compound & symmetry & case & method & remark & calculated min. direct gap [eV] & experiment \\
\hline
Sc2Sb2SeTe5 & Cm & (010) facet, 6.0 Å thick layer & DFT-HSE06 & - & 0.938 & - \\
skippenite (Bi2Se2Te) & R-3m & sheet, 1 layer & PBE+D3(BJ) & - & 1.309 & bulk Bi2Se2Te (alloy, R-3m): band gap 0.25 eV (ARPES at 10-80 K) \\
ZrSn2S6 & C2/m & sheet, 2 layers & r2SCAN+D3(BJ) & - & 1.685 & - \\
SnGeSiN4 & P2_1/m & - & HSE06@PBE & - & 3.343 & - \\
cadmium chloride & R-3m & 2D sheet, 3L & HSE06@PBE & - & 4.979 & bulk CdCl2 (R-3m): band gap 6.4 eV (single crystal, near-normal-incidence reflectance) \\
GaAlAs2 & Pmc21 & (010) surface, 13.8 Å film & PBE0@PBE & - & 2.572 & - \\
ZnCd2S2Se & P3m1 & (11-20) facet, 8.3 Å thick layer & DFT-PBEsol & - & 1.611 & - \\
Ag2Na3F5 & Immm & (010) facet, 7.3 Å thick layer & HSE06@PBE & - & 3.490 & - \\
Pb3Se2Te & P21/m & (010) surface, 8.8 Å film & DFT-r2SCAN & doubtful & 1.332 & - \\
InSc2N3 & - & (001)-oriented film, approx. thickness: 10 Å, orientation: {110} (parent cubic basis) & DFT-PBE & - & 0.682 & - \\
Ga5NP3As & Imm2 & (100) facet, 3.8 Å thick layer & DFT-r2SCAN & - & 0.926 & - \\
CdHgTe2 & P3m1 & (11-20) surface, 9.2 Å film & DFT-PBEsol & - & 1.209 & - \\
ZnBeS2 & R3m & (11-20) facet, 9.0 Å thick layer & DFT-HSE06 & - & 4.173 & - \\
lonsdaleite (carbon) & P6_3/mmc & (0001) facet, hydrogen-terminated film, 10.4 Å thick & DFT-PBE & - & 2.425 & bulk C (diamond, Fd-3m): smallest direct gap 7.3 eV \\
TaScBa2S6 & R-3 & (11-20) facet, 10.6 Å thick layer & DFT-HSE06 & - & 1.660 & - \\
SnSb2Se2Te2 & R3m & 2D sheet, 1L & DFT-HSE06 & - & 0.586 & - \\